Calculations on InBN2 (P3m1) with DFT (r2SCAN) yield an E$_{f}$ of 0.09 eV/atom.
Calculations on CoCu (P-6m2) with DFT-PBEsol yield a cell length a of 2.457 Å, a lattice constant c of 4.169 Å, a crystal density of 9.330 g/cc and an average distance from each atom to its closest neighbor of 2.457 Å.
Calculations on Al$_{2}$GaInO$_{6}$ (R3, no. 146) with DFT-PBEsol yield a second-order elastic constant C$_{13}$ of 115.5 GPa, a second-order elastic constant C$_{33}$ of 336.4 GPa, a second-order elastic constant C$_{44}$ of 84.86 GPa, a ν$_{VRH}$ of 0.293, a polycrystalline longitudinal elastic wave velocity v$_{l}$ of 7.768 km/s and an aggregate shear-wave velocity V$_{S}$ of 4.203 km/s.
With DFT-PBE, we obtain for Al$_{5}$InSb$_{6}$ (P31m, no. 157) (+1% (0001) biaxial strain) a mean atomic volume of 31.8 Å^3/atom.
With DFT-PBE, we obtain for tetragonal WSi2 (I4/mmm) (-1.6% biaxial strain in the (001) plane) (remark: without LO-TO splitting) a top zone-centre optical mode of 431 cm⁻¹. Experimentally, WSi2 (I4/mmm) has a highest zone-centre phonon of 450 cm⁻¹ (film, Raman scattering).
With DFT (r2SCAN), we obtain for GeSn$_{2}$Zr$_{3}$ (Cm, no. 8) an average distance from the Zr site to its 4 nearest neighbors of 2.892 Å.
With DFT-PBE, we obtain for TiZrSi4 (Amm2) (on the lattice of TiVSi4) an average DOS within approximately ±0.2 eV of the Fermi level of 0.205 states/eV per atom.
Calculations on C$_{3}$Ta$_{2}$Zr (P$\bar{3}$m1, no. 164) with AM05 yield an average DOS within approximately ±0.4 eV of the Fermi level of 0.284 states/eV per atom.
With SevenNet-l3i5 (machine-learned potential), we obtain for Zn2SSe (P-4m2) a mean atomic volume of 21.9 Å^3/atom.
With PBE+D3(BJ), we obtain for 3R-MoS2 (R3m) (+1.5% biaxial strain in the (0001) plane) a calculated bandgap of 0.68 eV.
Calculations on NaO$_{4}$Tc (I4$_{1}$/a, no. 88) (pressurized to 3 GPa) with DFT-PBEsol yield an orientationally averaged effective hole mass (harmonic average) of 2.621 m_0.
Calculations on NbTi3C4 (Pmmm) (-1.2% biaxial strain in the (001) plane) with DFT-PBEsol (remark: doubtful: the k-mesh, or the interpolation on it, may be too coarse) yield an average DOS within approximately ±0.2 eV of the Fermi level of 0.242 states/eV per atom.
Calculations on C$_{2}$GeSi (P3m1, no. 156) (+3.6% (11$\bar{2}$0) biaxial strain) with GFN1-xTB (tight binding) yield a calculated lowest direct bandgap of 2.862 eV.
Calculations on GeO$_{2}$Sn (P2$_{1}$/m, no. 11) with rev-vdW-DF2 yield a mean atomic volume of 16.4 Å^3/atom.
With PBE+D3(BJ), we obtain for Se$_{4}$TaTe$_{4}$W$_{3}$ (Pmm2, no. 25) an E$_{f}$ of -0.38 eV/atom.
With DFT-PBE, we obtain for BaPbSn2O6 (Amm2) a crystal density of 7.770 g/cc, an average distance from each atom to its closest neighbor of 2.196 Å, a cell length a of 4.195 Å, a unit-cell parameter b of 8.354 Å, a lattice constant c of 8.268 Å and an average distance from the Ba site to its 4 nearest neighbors of 2.800 Å.